{"formula": "YScP2", "sg": "P4/mmm", "xc": "vdW-DF3-opt1", "atomic volume [A^3/atom]": 20.3}
{"formula": "MoMg3P4", "sg": "Pmn21, orthorhombic", "case": "+0.5% uniaxial strain parallel to [100]", "xc": "PBEsol", "atomic volume [A^3/atom]": 23.4}
{"formula": "L12 GaFe3", "xc": "r2SCAN", "atomic volume [A^3/atom]": 12.1, "experiment": "volume 12.45 Å³/atom (diffraction)"}
{"formula": "Al2SSe2", "sg": "C2/m", "xc": "rev-vdW-DF2", "atomic volume [A^3/atom]": 22.8}
{"formula": "ZrTiN2O", "sg": "Fmm2", "xc": "LDA", "atomic volume [A^3/atom]": 15.4}
{"formula": "ZnGeO3", "sg": "Amm2, orthorhombic", "case": "+3% uniaxial strain parallel to [010]", "xc": "rigid-ion Morse (force field)", "atomic volume [A^3/atom]": 14.1}
{"formula": "Ba2SSe", "sg": "R-3m, rhombohedral", "xc": "LDA", "atomic volume [A^3/atom]": 32.7}
{"formula": "AgWTaTi", "sg": "P4mm, tetragonal", "xc": "r2SCAN", "atomic volume [A^3/atom]": 16.9}
{"formula": "Zn5Mo", "sg": "Cmmm, orthorhombic", "xc": "MACE-MPA-0 (machine-learned potential)", "atomic volume [A^3/atom]": 14.4}
{"formula": "ZnTe", "sg": "I4/m, tetragonal", "xc": "r2SCAN", "atomic volume [A^3/atom]": 34.0, "experiment": "ZnTe (F-43m): volume 28.22 Å³/atom (diffraction)"}
{"formula": "PdPtZr2Si2", "sg": "Pmn21, orthorhombic", "xc": "PET-OMAD-S (machine-learned potential)", "atomic volume [A^3/atom]": 16.0}
{"formula": "LiLaSTe", "sg": "R-3m, rhombohedral", "xc": "r2SCAN+SOC", "atomic volume [A^3/atom]": 27.9}
{"formula": "MoV2TaO6", "sg": "R3, rhombohedral", "xc": "r2SCAN+rVV10", "remark": "doubtful", "atomic volume [A^3/atom]": 10.9}
{"formula": "IrRuLaB2", "sg": "I-4m2, tetragonal", "xc": "LDA", "atomic volume [A^3/atom]": 15.1}
{"formula": "Zn3PbTe4", "sg": "P-43m, cubic", "xc": "PET-OMat-S (machine-learned potential)", "atomic volume [A^3/atom]": 34.1}
{"formula": "Pd6AgAu3Sb2", "sg": "Cm", "xc": "PET-MAD-S 1.6 (machine-learned potential)", "atomic volume [A^3/atom]": 17.0}
{"formula": "GaRbH4", "sg": "F-43m, cubic", "xc": "SevenNet-l3i5+D3(BJ) (machine-learned potential)", "atomic volume [A^3/atom]": 16.9}
{"formula": "Ti2ZrScP2", "sg": "I4mm, tetragonal", "xc": "r2SCAN", "atomic volume [A^3/atom]": 16.5}
{"formula": "wurtzite MgTe", "sg": "P63mc, hexagonal", "case": "(0001) plane strained biaxially by -1.5%", "xc": "PBEsol", "atomic volume [A^3/atom]": 32.8, "experiment": "unstrained MgTe (P63mc): volume 33.00 Å³/atom (diffraction)"}
{"formula": "AlTiN2", "sg": "P4/mmm, tetragonal", "xc": "PBEsol", "atomic volume [A^3/atom]": 8.9}
{"formula": "RhPt2Zr2Y", "sg": "I4mm, tetragonal", "xc": "r2SCAN", "atomic volume [A^3/atom]": 19.4}
{"formula": "AlGaTeS", "sg": "P3m1, trigonal", "xc": "rVV10", "atomic volume [A^3/atom]": 26.8}
{"formula": "Bi2O2Se", "sg": "I4/mmm", "case": "at 10 GPa", "xc": "r2SCAN", "atomic volume [A^3/atom]": 17.0, "experiment": "Bi2O2Se (I4/mmm) at ambient pressure: volume 18.49 Å³/atom (diffraction)"}
{"formula": "IrCsS2", "sg": "R-3m, rhombohedral", "xc": "TPSS", "atomic volume [A^3/atom]": 26.3}
{"formula": "In2ZnLa", "sg": "C2/m, monoclinic", "xc": "PBEsol", "atomic volume [A^3/atom]": 24.3}
{"formula": "ZnPdLu2O6", "sg": "R-3, rhombohedral", "xc": "HSE06", "atomic volume [A^3/atom]": 11.7}
{"formula": "TiSi", "sg": "P4/mmm, tetragonal", "xc": "PET-OMAD-S (machine-learned potential)", "atomic volume [A^3/atom]": 14.0}
{"formula": "AgGa2AsTe2", "sg": "I-4m2", "xc": "r2SCAN", "atomic volume [A^3/atom]": 27.9}
{"formula": "Cu2CaSi2", "sg": "Fmmm, orthorhombic", "xc": "PBEsol", "atomic volume [A^3/atom]": 15.8, "experiment": "Cu2CaSi2 (I4/mmm): volume 16.32 Å³/atom (diffraction)"}
{"formula": "CaCu2Cl4", "sg": "P-42m, tetragonal", "xc": "PBEsol", "atomic volume [A^3/atom]": 24.0}
{"formula": "InVPF6", "sg": "P3, trigonal", "xc": "r2SCAN", "remark": "doubtful: two programs disagree under PBEsol", "atomic volume [A^3/atom]": 20.9}
{"formula": "Al2CuTa3", "sg": "Pm, monoclinic", "xc": "PBEsol", "atomic volume [A^3/atom]": 16.2}